Task: estimate the PBE result for the (100) surface of LiMnAsO4 in I-4 (10.0 Å film).
Answer: E_vac − E_VBM 6.04 eV

Q: What does PBEsol give for the MgZn3O4(11-20) surface in #160 (thickness t = 8.1 Å)?
A: The E_vac − E_VBM is 5.75 eV.

Q: What does WC give for the zircon-type YVO4(110) surface (thickness t = 7.5 Å)?
A: The E_vac − E_VBM is 7.27 eV.

Q: What does LDA give for a (001) film of InCl (about 9 Å thick, with Au for the outermost In)?
A: The E_vac − E_VBM is 6.56 eV.

Task: estimate the r²SCAN result for the (100) surface of RuPdGe2 in P21 (4.8 Å film).
Answer: E_vac − E_VBM 4.73 eV

Task: estimate the PBEsol result for the NaZnAs(100) surface in #129 (thickness t = 8.2 Å).
Answer: E_vac − E_VBM 3.54 eV

Task: estimate the PBE result for the ZnSiO3(100) surface in #12 (thickness t = 5.9 Å).
Answer: E_vac − E_VBM 7.07 eV

Task: estimate the PBE result for the SnP(11-20) surface in #164 (thickness t = 8.3 Å).
Answer: E_vac − E_VBM 4.57 eV

Task: estimate the LDA result for the sphalerite ZnTe(110) surface (thickness t = 10.9 Å).
Answer: E_vac − E_VBM 5.42 eV
Measurements on it find an ionisation energy of 5.76 eV ((110) face).

Task: estimate the PBE result for the Cd2STe(11-20) surface in #160 (thickness t = 4.4 Å).
Answer: E_vac − E_VBM 5.70 eV

Task: estimate the PBE result for the Sc2AlN3(100) surface in #12 (thickness t = 9.2 Å).
Answer: E_vac − E_VBM 4.06 eV

Task: estimate the PBE result for the NaI(110) surface in #225 (thickness t = 11.3 Å).
Answer: E_vac − E_VBM 5.65 eV
In experiments on NaI (Fm-3m), the ionisation energy is 7.3 eV (photoemission threshold).

Q: What does r²SCAN give for the Ga4P2AsSb(11-20) surface in #160 (thickness t = 6.0 Å)?
A: The E_vac − E_VBM is 5.26 eV.

Q: What does PBE give for the HfTiO4(100) surface in #31 (thickness t = 7.8 Å)?
A: The E_vac − E_VBM is 7.44 eV.

Q: What does PBEsol give for a sheet of NbSe2Br2 in P-1 (2 layers)?
A: The E_vac − E_VBM is 5.16 eV.

Task: estimate the r²SCAN result for the Y2O3(0001) surface in #167 (thickness t = 15.2 Å).
Answer: E_vac − E_VBM 3.63 eV